Calculated properties

Calculations on Zn3Cu2S4 (Cmm2) with r2SCAN+rVV10 yield a mass density of 4.57 g/cm^3, a decomposition energy ΔEd (compound minus competing phases) of 133 meV/atom and a cohesive energy (E_coh) of 3.44 eV per atom.

With r2SCAN, we obtain for IrFe3Ca2Si4 (P1) a volume per atom of 16.1 Å^3/atom.

With r2SCAN, we obtain for GaCoGe2 (P3m1) a mass density of 7.18 g/cm^3, a decomposition energy ΔEd (compound minus competing phases) of 58 meV/atom, a cohesive energy (E_coh) of 3.88 eV per atom and a D(EF) of 0.30 per eV per atom.

Calculations on RhCoGe (Pnma) with PBEsol yield a compression modulus of 214 GPa.

Calculations on SrK3F5 (P2_1/m) with r2SCAN yield a mass density of 2.99 g/cm^3, a decomposition energy ΔEd (compound minus competing phases) of 31 meV/atom and a cohesive energy (E_coh) of 4.31 eV per atom.

When SnSe (Pnma) is measured, the band gap is 0.88 eV (polycrystal, 95% dense, UV-Vis-NIR reflectance). With vdW-DF3-opt2, we obtain for SnSe (I4/m) a calculated energy gap of 0.90 eV.

Calculations on ZnLu2O4 (Cmc2_1) with r2SCAN yield a formation enthalpy of -3.09 eV per atom.

Experimentally, In0.25Ga0.75N (alloy, wurtzite, P63mc) has a band gap of 2.71 eV (film, spectroscopic ellipsometry). With HSE06, we obtain for Ga3InN4 (Pmn2_1) a calculated energy gap of 2.35 eV.

Calculations on HfAl2S5 (P-3m1) with r2SCAN+rVV10 yield a mass density of 3.95 g/cm^3, a decomposition energy ΔEd (compound minus competing phases) of 34 meV/atom, a cohesive energy (E_coh) of 5.13 eV per atom and a D(EF) of 0.10 per eV per atom.

Calculations on Hf3V6MnAl2 (P3m1) with r2SCAN yield a volume per atom of 16.4 Å^3/atom.

With derived from the RPA on the spins' coupling (on r2SCAN+U's orbitals), we obtain for RbLiMnTe2 (I-4m2) a RPA energy of the ferromagnetic state relative to the most stable antiparallel order of 42 meV per magnetic atom.

With PBEsol, we obtain for Mn4Ti5 (P-31m) a volume per atom of 13.1 Å^3/atom.

With r2SCAN+rVV10, we obtain for BiI2F (P-3m1) a compression modulus of 45 GPa.

With PBEsol with Hubbard-I f levels, we obtain for SmAsS (Pnma) a DFT+Hubbard-I bandgap, when zero or bounded by a 4f state of 0.00 eV.

Calculations on Y4Co9Ni4Cu4Al3 (P6/mmm) with r2SCAN yield a formation enthalpy of -0.21 eV per atom.

With r2SCAN, we obtain for TcTi2O6 (Pm) a volume per atom of 10.6 Å^3/atom.